{"formula": "Ti2ZrPb3O9", "sg": "Pm", "case": "ε_biax = +2.25% in the (001) plane", "xc": "HSE03", "calculated min. direct gap [eV]": 3.305}
{"formula": "CuAu-ordered AlGaAs2", "sg": "P-4m2", "xc": "DFT-LDA", "calculated min. direct gap [eV]": 1.059}
{"formula": "NbTaO5", "sg": "Pmm2", "case": "under +3.6% shear between [010] and [100]", "xc": "DFT (PBEsol)", "calculated min. direct gap [eV]": 2.578}
{"formula": "orthorhombic ZnSiN2", "sg": "Pna21", "case": "-0.5% biaxial strain in the (001) plane", "xc": "PBE0@PBE", "calculated min. direct gap [eV]": 5.942}
{"formula": "Ge2BiSbSe5", "sg": "R3m", "xc": "r2SCAN meta-GGA", "remark": "doubtful: the gap is so narrow that the bands may be crossed or inverted", "calculated min. direct gap [eV]": 0.359}
{"formula": "AlGa2InO6", "sg": "R3", "xc": "GW (G₀W₀@PBE)", "calculated min. direct gap [eV]": 4.144}
{"formula": "aluminium monosulfide", "case": "atomically thin sheet, in the AlSe lattice", "xc": "HSE06@PBE", "calculated min. direct gap [eV]": 3.404}
{"formula": "ZrAl2MgO6", "sg": "R32", "xc": "DFT (PBEsol)", "calculated min. direct gap [eV]": 3.716}
{"formula": "SnTiPb2O6", "sg": "Pmm2", "case": "ε_biax = +0.75% in the (100) plane", "xc": "revPBE", "calculated min. direct gap [eV]": 1.710}
{"formula": "α-gallium orthophosphate", "sg": "P3121", "xc": "GLLB-SC", "calculated min. direct gap [eV]": 8.290, "observed": "band gap = 7.1 eV"}
{"formula": "HfCdCu2O4", "sg": "C2/m", "case": "ε_biax = +2% in the (001) plane", "xc": "DFT (PBE)", "calculated min. direct gap [eV]": 1.300}
{"formula": "β-NaFeO2-type magnesium silicon nitride", "case": "uniaxial strain ∥ [100]: -1%", "xc": "DFT (PBEsol)", "calculated min. direct gap [eV]": 4.461, "observed": "MgSiN2 (Pna21): smallest direct gap = 6.35 eV (film, optical transmittance)"}